* rock-salt potassium hydride: DFT-PBEsol average volume per atom 22.0 Å³/atom; vs expt.: volume 23.15 Å³/atom (diffraction)
* TiTaNb2C4 (No. 99), neutral C-site vacancy (next to 5 Nb and 1 Ti), supercell size: 32 atoms: DFT-PBEsol average DOS within approximately ±0.4 eV of the Fermi level 0.337 states/eV per atom
* Co2ZrSi2 (I4/mmm), (100) surface, 7.4 Å film: DFT-PBE surface formation energy 2.71 J/m2
* PdNiSi2 (No. 31), (100) surface plane, 3.4 Å thick: DFT-PBEsol (remark: doubtful) average DOS within approximately ±0.2 eV of the Fermi level 0.478 states/eV per atom
* ordered Si0.5Ge2.5N4 (No. 9), neutral Ge-site vacancy (site 5 of 5), 28-atom supercell, referenced to the pure elements: PET-OMat-S (machine-learned potential) ΔEf 8.88 eV
* Ge3Si2 (Cm), B substituting for Si (next to 3 Ge and 1 Si), 25% B: DFT-r2SCAN a-axis length 19.95 angstrom, unit-cell parameter b 3.791 angstrom, unit-cell parameter c 5.465 angstrom, average nearest-neighbor distance at the 4-coordinate dopant site 2.122 angstrom, relative change in mean atomic volume -8.023 %
* CoPt2Ni (No. 65): DFT-PBEsol E_form -0.08 eV/atom
* SnGe2SeTe2 (No. 8): MACE-MPA-0 (machine-learned potential) Voigt–Reuss–Hill shear modulus 12.10 GPa, Young's modulus E in the Hill approximation 31.43 GPa, Poisson's ratio from the Hill-averaged bulk and shear moduli 0.298, longitudinal wave speed cL in a polycrystal 2.675 km s⁻¹, transverse elastic wave velocity in the polycrystal 1.434 km s⁻¹, Debye characteristic temperature from elastic data 156.8 K